Calculated properties

r2SCAN gives monoclinic AlPO<sub>4</sub> (P2<sub>1</sub>, monoclinic) an electronic permittivity by r2SCAN of 2.35. When AlPO4 (P3221) is measured, the electronic permittivity is 2.32 (in the basal plane, optical value quoted from Weber's handbook). r2SCAN predicts that monoclinic SrScAlTiO₆ (P2₁/c, #14) has an electronic permittivity by r2SCAN of 3.58. r2SCAN gives cubic GeO<sub>2</sub> (Pa-3, cubic) an electronic permittivity by r2SCAN of 4.87. As measured, GeO2 (P42/mnm) has an electronic permittivity of 4.4 (along c). r2SCAN gives aragonite CaCO<sub>3</sub> an electronic permittivity by r2SCAN of 2.76. As measured, CaCO3 (calcite, R-3c) has an electronic permittivity of 2.182 (along c, extrapolated from visible refractive index, refractive index dispersion). r2SCAN predicts that monoclinic BaSr<sub>5</sub>Zr<sub>6</sub>(BO<sub>3</sub>)<sub>12</sub> (C2, monoclinic) has an electronic permittivity by r2SCAN of 3.21. r2SCAN gives tetragonal LiBaNbTe<sub>4</sub> (lithium barium niobium telluride) (I-4, tetragonal) an electronic permittivity by r2SCAN of 7.76. r2SCAN gives monoclinic Mg<sub>2</sub>NbN<sub>3</sub> (magnesium niobium nitride) (Cc, monoclinic) an electronic permittivity by r2SCAN of 7.52. r2SCAN gives rhombohedral Bi<sub>2</sub>O<sub>3</sub> (bismuth oxide) (R-3c, rhombohedral) an electronic permittivity by r2SCAN of 6.31. r2SCAN gives CdTe (Im-3) an electronic permittivity by r2SCAN of 3.20. In experiments on CdTe (F-43m), the electronic permittivity is 7.05 (300 K). r2SCAN gives YAl(BO3)2 (P63/m) an electronic permittivity by r2SCAN of 3.17. r2SCAN gives tetragonal TiMoCo<sub>2</sub>Ge<sub>2</sub> (titanium molybdenum cobalt germanide) (P-4m2, tetragonal) an electronic permittivity by r2SCAN of 23.59. r2SCAN predicts that orthorhombic Ba<sub>2</sub>Sr<sub>3</sub>(BO<sub>3</sub>)<sub>3</sub>Cl (C222<sub>1</sub>, orthorhombic) has an electronic permittivity by r2SCAN of 3.00.